## CdBa₂Se₃ [Pnma]
r2SCAN+rVV10 results
theoretical smallest direct gap: 2.07 eV

## AsI3 [P63/mmc]
HSE06 results
theoretical smallest direct gap: 2.35 eV

## 2H-CdI2 [P-3m1]
HSE06 results
theoretical smallest direct gap: 3.58 eV
observed: CdI2 (P63mc): smallest direct gap 3.8 eV (at an unstated temperature, by optical reflectivity, on a single crystal)

## ThO2 [P-3m1]
HSE06 results
theoretical smallest direct gap: 6.10 eV
crystal density: 6.27 g cm⁻³
signed distance to the hull of all other phases (positive above): 412 meV atom⁻¹
observed: ThO2 (Fm-3m): optical gap 6.0 eV (approximate value); ThO2 (fluorite, Fm-3m): density 10.012 g/cm³ (298 K, X-ray diffraction)

## Ca4GeN4 [P21/c]
HSE06 results
theoretical smallest direct gap: 2.46 eV

## RuAsTe [P2₁/c]
r2SCAN results
theoretical smallest direct gap: 1.37 eV

## In₄Te₇Cl₂ [P2/m]
r2SCAN+rVV10 results
theoretical smallest direct gap: 1.40 eV

## Zn₃LiSbSe₂ [Imm2]
HSE06 results
theoretical smallest direct gap: 1.38 eV
crystal density: 5.06 g cm⁻³
signed distance to the hull of all other phases (positive above): 58 meV atom⁻¹

## AgC₄N₃ (silver(I) tricyanomethanide) [P1̄]
r2SCAN+D4 results
theoretical smallest direct gap: 3.03 eV

## SnSi₂N₄ [Fd3̄m]
r2SCAN results
theoretical smallest direct gap: 3.11 eV

## Mg2OsH6 [Fm-3m]
HSE06 results
theoretical smallest direct gap: 4.70 eV

## Sr2GaTaO6 [I4/m]
HSE06 results
theoretical smallest direct gap: 5.69 eV
theoretical band gap including spin-orbit coupling: 5.59 eV

## Cs2LaF5 [I-4m2]
r2SCAN results
theoretical smallest direct gap: 5.31 eV

## IrBaLiH₆ [P3m1]
PBEsol results
theoretical smallest direct gap: 2.65 eV

## MgSb₂O₆ (magnesium antimonate) [P312]
HSE06 results
theoretical smallest direct gap: 2.77 eV
crystal density: 6.25 g cm⁻³
observed: MgSb2O6 (P42/mnm): optical gap 4.05 eV (the middle of three measurements from 3.86 to 4.3 eV, at an unstated temperature); MgSb2O6 (byströmite, P42/mnm): density 5.99 g/cm³ (calculated from X-ray cell)

## Ga₂Te₃ (digallium tritelluride) [Imm2]
HSE06 results
theoretical smallest direct gap: 1.17 eV